First-principles data

With LDA, we obtain for the (110) surface plane of elemental silicon (Si) (H-terminated 5.8 Å slab) a VBM depth below vacuum of 4.96 eV.
With LDA, we obtain for a neutral Nb vacancy in MoNbTe4 in P-6m2 (24-atom cell) a DOS within ~0.4 eV of EF of 0.343 states/eV per atom.
With HSE06@PBE, we obtain for antifluorite dipotassium monosulfide(111) surface (17.0 Å thick film) a calculated Eg of 2.97 eV.
Calculations on Al2CTe(11-20) surface in R3m (16.3 Å thick film) with PBEsol yield a calculated Eg of 0.00 eV.
As measured, CoFe (Pm-3m) has a = 2.857 Å (diffraction) and a density of 8.23 g/cm³ (wairauite, calculated from X-ray cell). With PBEsol, we obtain for B2 CoFe a unit-cell parameter a of 2.802 Å, a density ρ of 8.662 g/cm³, a mean nearest-neighbour distance of 2.427 Å and a minimum nearest-neighbour distance of 2.427 Å.
With PBEsol, we obtain for a cadmium-on-gallium substitution in Ir4In5Ga3 in P-43m (1 of 6 replaced) a DOS within ~0.4 eV of EF of 0.427 states/eV per atom.
With PBE0@PBE, we obtain for GeSiO4(001) surface in P21/c (7.0 Å thick film) a VBM depth below vacuum of 8.91 eV.
With r2SCAN, we obtain for the (11-20) surface of LaH2F in P6/mmm (4.1 Å film) a CBM depth below vacuum of 1.39 eV.